{"formula": "monoclinic Mn3Be2Si4", "sg": "C2/c, monoclinic", "xc": "r²SCAN", "⟨V_Bader⟩(Mn) [Å3]": 12.4, "⟨V_Bader⟩(Be) [Å3]": 2.4, "⟨V_Bader⟩(Si) [Å3]": 13.0}
{"formula": "cubic Cs2KCrCl6", "sg": "Fm-3m, cubic", "xc": "r²SCAN+U+rVV10", "conduction-band effective mass [mₑ]": 9.50}
{"formula": "monoclinic Y4W2Al3C3", "sg": "C2/c, monoclinic", "xc": "r²SCAN", "dNN(W–C) [Å]": 2.09, "dNN(Y–C) [Å]": 2.46, "first-neighbor distance r(Al–Al) [Å]": 2.56}
{"formula": "β-YAl3", "sg": "R-3m", "xc": "r²SCAN", "elastic constant C11 [GPa]": 124, "elastic constant C12 [GPa]": 33.7, "elastic constant C13 [GPa]": 54.7, "elastic constant C33 [GPa]": 162, "elastic constant C44 [GPa]": 74.9, "elastic constant C14 [GPa]": -3.2}
{"formula": "orthorhombic NdCr2B6", "sg": "Immm, orthorhombic", "xc": "r²SCAN", "ρ × λ (worst axis) [×10⁻¹⁶ Ω m²]": 24.4}
{"formula": "KNb2Cl11", "sg": "P-1", "xc": "r²SCAN+rVV10", "electric field gradient Vzz at K [×10²¹ V/m²]": -0.54, "(Vxx − Vyy)/Vzz at the K site": 0.58, "K quadrupolar coupling magnitude [MHz]": 0.789, "highest NQR transition frequency for K [MHz]": 0.416}
{"formula": "monoclinic Zr2Ni2Zn3", "sg": "C2/m, monoclinic", "xc": "r²SCAN", "elastic constant C44 [GPa]": 92.9, "elastic constant C55 [GPa]": 63.9, "elastic constant C66 [GPa]": 47.6, "elastic constant C15 [GPa]": -6.5, "elastic constant C25 [GPa]": -5.2, "elastic constant C35 [GPa]": 17.7}
{"formula": "Y4TaN5", "sg": "I4", "xc": "r²SCAN", "remark": "metallic, and in good metals electrons carry most of the heat", "carrier thermal conductivity at 300 K according to the Wiedemann–Franz law [W/m-K]": 27, "Pugh's ratio B/G": 1.29, "longitudinal speed of sound [km/s]": 6.80, "transverse acoustic velocity [km/s]": 4.20, "mean acoustic wave velocity [km/s]": 4.63, "T_Debye [K]": 576, "minimum lattice thermal conductivity κ_min [W/m-K]": 1.5}
{"formula": "monoclinic NbWS4", "sg": "Pm, monoclinic", "xc": "r²SCAN+rVV10", "elastic constant C46 [GPa]": 3.4}
{"formula": "monoclinic Zr3Zn4Ga2", "sg": "C2/m, monoclinic", "xc": "r²SCAN", "reflectance trough wavelength [nm]": 430, "reflectivity at the bottom of the spectral dip [%]": 41}
{"formula": "monoclinic Sc3Zn4Ge4", "sg": "C2/m, monoclinic", "xc": "r²SCAN", "unscreened intraband plasma energy [eV]": 3.36, "lowest bare plasma energy over all polarisations [eV]": 2.83, "lowest plasmon excitation energy [eV]": 15.17, "total solar absorptance of an opaque surface [%]": 43, "visible transmittance T_vis at a film thickness of 10 nm [%]": 20, "hyperbolic window width [eV]": 0.00}
{"formula": "monoclinic NaIrH2Cl8", "sg": "C2/m, monoclinic", "xc": "r²SCAN+rVV10", "volume per atom [Å3/atom]": 22.1}
{"formula": "monoclinic HfNb2Se6", "sg": "C2/m, monoclinic", "xc": "r²SCAN+rVV10", "Nb quadrupolar coupling magnitude [MHz]": 51.7, "highest NQR transition frequency for Nb [MHz]": 8.35}
{"formula": "hexagonal YScPt4Ga2", "sg": "P-6m2, hexagonal", "xc": "r²SCAN", "DOS at EF with SOC [per eV per atom]": 0.51}
{"formula": "triclinic C16H14N2O4", "sg": "P-1, triclinic", "xc": "r²SCAN+rVV10", "volume per atom [Å3/atom]": 9.1, "expt.": "volume = 9.72 Å³/atom (173 K, diffraction)"}
{"formula": "monoclinic Ca2YVO6", "sg": "P21/c, monoclinic", "xc": "r²SCAN", "conduction-band effective mass [mₑ]": 1.50}
{"formula": "orthorhombic C5H13NO", "sg": "P212121, orthorhombic", "xc": "HSE06", "calculated Eg [eV]": 6.99}
{"formula": "tetragonal Ba5Pt2Ge", "sg": "I4/mcm, tetragonal", "xc": "r²SCAN", "net magnetization [Bohr magnetons per atom]": 0.06}
{"formula": "monoclinic K4OsO5", "sg": "C2, monoclinic", "xc": "r²SCAN shifted to the HSE06 gap", "real part of the refractive index for E ∥ b at 589 nm": 1.80, "n(589 nm) at 65° from the a axis": 1.86, "589 nm refractive index for polarization 24° off the c-axis": 2.02}
{"formula": "orthorhombic Sr4CuSn8", "sg": "Pmm2, orthorhombic", "xc": "r²SCAN", "calculated Eg^SOC [eV]": 0.00}
{"formula": "monoclinic Ba3YSb3", "sg": "C2/c, monoclinic", "xc": "r²SCAN+rVV10", "energy offset between the first and second valence bands [eV]": 0.48}
{"formula": "cubic LiRuPdSi", "sg": "F-43m, cubic", "xc": "r²SCAN", "average Bader charge of Li [e]": 0.83, "average Bader charge of Ru [e]": -0.69, "average Bader charge of Pd [e]": -0.75, "average Bader charge of Si [e]": 0.60}
{"formula": "monoclinic Sr2Zn3In", "sg": "Cm, monoclinic", "xc": "r²SCAN", "ε2^inter(3 eV)": 8.7, "ε2^inter(5 eV)": 3.6}
{"formula": "rhombohedral FrCmS2", "sg": "R-3m, rhombohedral", "xc": "r²SCAN+rVV10", "E_form [eV/atom]": -2.01}
{"formula": "triclinic BaSr3Co4O12", "sg": "P1, triclinic", "xc": "HSE06", "calculated Eg [eV]": 2.85}
{"formula": "monoclinic C4H14CuK2N6O8", "sg": "P21/c, monoclinic", "xc": "r²SCAN+rVV10", "conduction-band density-of-states effective mass [mₑ]": 16, "conduction band effective density of states Nc at 300 K [cm⁻³]": 1.6e+21, "energy separation to the next conduction band of the same spin [eV]": 0.00, "energy separation to the opposite-spin conduction band minimum [eV]": 1.64, "mdh* [mₑ]": 21, "VB effective density of states at 300 K [cm⁻³]": 2.5e+21}
{"formula": "orthorhombic Ba3Pd4Si4", "sg": "Immm, orthorhombic", "xc": "r²SCAN", "⟨V_Bader⟩(Ba) [Å3]": 25.3, "⟨V_Bader⟩(Pd) [Å3]": 23.4, "⟨V_Bader⟩(Si) [Å3]": 20.5}
{"formula": "triclinic RbAg3Br6", "sg": "P1, triclinic", "xc": "r²SCAN+rVV10", "Drude plasma frequency [eV]": 0.67, "rms Fermi velocity ⟨v_F²⟩^(1/2) [×10⁵ m/s]": 2.03, "ρ0λ product [×10⁻¹⁶ Ω m²]": 254, "lowest Drude plasma frequency [eV]": 0.39, "maximum plasma energy ħω_p [eV]": 0.98, "product of resistivity and electron mean free path along the most favourable axis [×10⁻¹⁶ Ω m²]": 137}
{"formula": "orthorhombic YMoN3", "sg": "Cmcm, orthorhombic", "xc": "r²SCAN", "electric field gradient Vzz at Y [×10²¹ V/m²]": -5.72, "(Vxx − Vyy)/Vzz at the Y site": 0.07, "electric field gradient Vzz at Mo [×10²¹ V/m²]": -11.7, "(Vxx − Vyy)/Vzz at the Mo site": 0.32, "Mo quadrupolar coupling magnitude [MHz]": 6.22, "highest NQR transition frequency for Mo [MHz]": 1.83}
{"formula": "orthorhombic SrAgAl4", "sg": "Cmcm, orthorhombic", "xc": "r²SCAN", "Sr 4d partial density of states at the Fermi level per eV per Sr atom": 0.30, "Ag 4d partial density of states at the Fermi level per eV per Ag atom": 0.035, "Al 3p partial density of states at the Fermi level per eV per Al atom": 0.19}
{"formula": "rhombohedral YIn2GaBr6", "sg": "R3, rhombohedral", "xc": "r²SCAN+rVV10", "conduction-band density-of-states effective mass [mₑ]": 4.5, "conduction band effective density of states Nc at 300 K [cm⁻³]": 2.4e+20, "energy of the next conduction band above the lowest one [eV]": 0.35, "mh [mₑ]": 0.97, "mdh* [mₑ]": 1.1, "VB effective density of states at 300 K [cm⁻³]": 3e+19}
{"formula": "ErPt2Si2", "sg": "P4/nmm", "xc": "r²SCAN", "shear modulus of elasticity [GPa]": 26.4, "E-modulus [GPa]": 75.2, "ν": 0.43, "calculated density [g/cm^3]": 12, "bulk modulus B [GPa]": 168, "universal anisotropy index A^U": 25}